First-principles data

crystal	space group	system	method	remark	calculated band-gap energy [eV]	experiment
Ga2Al3P4As	Imm2	at 2 GPa	GW (G₀W₀@r²SCAN)	-	2.20	-
platinum(II) sulfide	P4_2/m	ε = -4.5% along [110], all other strain components zero	PBEsol	-	0.26	unstrained PtS (tetragonal, B17, P42/mmc): optical gap 0.8 eV (polycrystal)
TlNaCdO2	C2/m	-	B3LYP	-	2.19	-
La3YO6	Cm	-	HSE06	-	5.38	-
FrInO2	I-42d	-	DD-r²SCANH	-	4.29	-
NbW3	Immm	at 4 GPa	optB86b-vdW	-	0.00	-
ordered CdS0.2Te0.8	R3m	+1.6% uniaxial deformation along [1-100]	HSE06	-	1.10	-
Ge2N2O	Imm2	-0.8% equibiaxial strain in (001)	SCAN0	-	5.28	-
HfZrTi2Si4	Pm	-	HISS+SOC	-	0.00	-
Pt2Ni2Cu3Ru	Fmmm	-	PBEsol	-	0.00	-
NiCuTe	F-43m	pressure: 15 GPa	MS2	-	0.00	-
Ga5InN6	P3m1	-	r²SCAN	-	1.06	-
BaZnOTe	P63mc	-	GW (G₀W₀@r²SCAN)	-	3.35	-
Li4Zn4AsP3	Cm	-	HSE06	-	1.82	-
CaRu2SiP	I4mm	-	HISS+SOC	-	0.00	-
Ba2Ag2AsP	P-6m2	-	HSE06	-	0.79	-
Mg2Zn2S3Te	R3m	-	PBEsol	-	0.21	-
CsNa2BiBr6	R3	-	HSE06	-	4.45	-
NiLuZn	P-62m	-	HSE06	-	0.00	-
ordered SnS0.5Se1.5	C2	-	PBEsol0	-	2.98	-
MgAg2SiSe4	Pmn2_1	-	HSE06	-	1.93	-
SnCd4Se5	I-4	-	B3LYP	-	2.22	-
magnesium orthotitanate	Imma	-	GW (G₀W₀@PBEsol)	-	6.47	-
InAlGaAs2Sb	Cm	-	HSE06	-	0.21	-
BaSiTeO6	P-6c2	-	r²SCAN+D3(BJ)-ATM	-	4.14	-
PtTe	R-3m	+1.6% equibiaxial strain in (0001)	HISS	-	0.00	unstrained PtTe (R-3m): band gap 0 eV (a metal, no gap)
Fe4Al3	I4/mmm	-	PBEsol	-	0.00	-
V7Rh	Im-3m	-	HSE06	-	0.00	-
TiMo3S5Te3	P3m1	-	HSE06+D3(BJ)	-	0.00	-
3R-silver indium oxide	-	-	HSE06	-	1.63	optical gap 1.9 eV (optical onset)
BaSi2	P4332	+1.5% uniaxial strain along [001]	GW (G₀W₀@r²SCAN)	doubtful	0.30	unstrained BaSi2 (orthorhombic, BaSi2 type, Pnma): band gap 1.3 eV (300 K, indirect; one of two listed values)
InAl4BAs6	P3m1	-	HSE06	-	0.23	-